Simulation summary

r2SCAN gives triclinic BiHgNaBr₃Cl₃ in P1, No. 1 a static dielectric constant of 9.7.

PBEsol predicts that monoclinic SrBa₂TeS₂ in Cm, No. 8 has a static dielectric constant of 15.5.

PBEsol predicts that tetragonal Mg₄Na₂Cs₂SbAs₃ in I4mm, No. 107 ((001) biaxial strain, ε_∥ = -3.6%, ε_⊥ = 0) (remark: doubtful) has a static dielectric constant of 12.3.

r2SCAN predicts that rhombohedral MoNa₃O₃F₃ in R3, No. 146 has a static dielectric constant of 6.0.

PBEsol predicts that palmierite-type Ba₃P₂O₈ (applied [1-100]–[11-20] shear of +6.75%) has a static dielectric constant of 15.3.

PBEsol gives cubic BeO (beryllium monoxide) in F-43m, No. 216 (+1.5% (001) biaxial strain) a static dielectric constant of 7.2. Experimentally, unstrained BeO (P63mc) has a static permittivity of 6.7 (at 1 GHz).

r2SCAN predicts that triclinic Hg₂SiSe₂S₂ in P1, No. 1 has a static dielectric constant of 16.3.

PBEsol gives monoclinic Ba₄SeS₃I₄ in C2, No. 5 a static dielectric constant of 9.3.

r2SCAN predicts that monoclinic CsSiH₂ in C2, No. 5 has a static dielectric constant of 5.4.

r2SCAN+D3(BJ)-ATM predicts that hexagonal delafossite CuScO₂ (-3% uniaxial strain parallel to [1-100]) has a static dielectric constant of 12.1.

PBEsol gives monoclinic Hf₃Sr₂S₈ in C2/m, No. 12 a static dielectric constant of 19.7.

PBEsol gives monoclinic ZnLiKTe₂ in Cm, No. 8 (remark: doubtful) a static dielectric constant of 10.3.

PBEsol predicts that K4SeSO6 in P3m1 (-2% biaxial strain in the (0001) plane) has a static dielectric constant of 9.4.

PBEsol gives weberite strontium pyroantimonate a static dielectric constant of 15.0.

r2SCAN gives tetragonal CaSrO₂ in I4₁/amd, No. 141 (-1.5% uniaxial strain parallel to [110]) a static dielectric constant of 19.0.

r2SCAN gives monoclinic AuLaSO₂ in P2₁, No. 4 a static dielectric constant of 12.4.

r2SCAN+D4 predicts that orthorhombic MgK₂H₃F in Immm, No. 71 has a static dielectric constant of 6.8.

PBEsol gives tetragonal CdNa₂GeSe₄ in I-42m, No. 121 (remark: doubtful) a static dielectric constant of 15.1.

r2SCAN gives Mg2AlNbO6 in R3 a static dielectric constant of 18.0.

r2SCAN predicts that monoclinic CaGa₂O₄ (monocalcium gallate) in P2₁/m, No. 11 has a static dielectric constant of 12.6. In the lab, CaGa2O4 (phase not stated) shows a static permittivity of 10.6 (ceramic, at microwave frequency, sintered at 1275 C).

PBEsol predicts that LiHgBiF6 in P3 has a static dielectric constant of 29.0.

r2SCAN predicts that SrZrO3 in Pnma (+6.75% shear strain between [010] and [100]) has a static dielectric constant of 37.8. Experimentally, unstrained SrZrO3 (Pnma) has a static permittivity of 30 (ceramic, at 11 GHz).

r2SCAN predicts that monoclinic TlBi₂O₄F in C2/m, No. 12 has a static dielectric constant of 39.5.

PBEsol gives Ca6TiS8 in Fm-3m a static dielectric constant of 16.1.

PBEsol predicts that monoclinic Tl₂RbKO₂ in Cm, No. 8 (-2.4% (010) biaxial strain) has a static dielectric constant of 10.3.

r2SCAN predicts that hexagonal LaCO₃F in P-62m, No. 189 (applied [0001]–[11-20] shear of +1.2%) has a static dielectric constant of 13.0.

PBEsol gives AgCuAl2O4 in P-6m2 (-1.2% biaxial strain in the (0001) plane) a static dielectric constant of 10.2.

PBEsol gives monoclinic Bi₃Rb₃Te₂SSe₃ in Cm, No. 8 (remark: doubtful) a static dielectric constant of 32.3.

r2SCAN gives fergusonite lanthanum orthoniobate in C2/c, No. 15 a static dielectric constant of 23.7. Measurements on it find a static permittivity of 19.3 (powder, microwave dielectric measurement).

PBEsol gives w-boron nitride in P6₃mc, No. 186 (applied [1-100]–[11-20] shear of +2.25%) a static dielectric constant of 6.8. Measurements on unstrained BN (phase not stated) find a static permittivity of 4.2 (ceramic, 298 K).

PBEsol gives rhombohedral SnSi₆C₇ in R3m, No. 160 a static dielectric constant of 11.1.

PBEsol predicts that tetragonal ZnCd₄Te₅ in I-4m2, No. 119 (remark: doubtful) has a static dielectric constant of 12.0.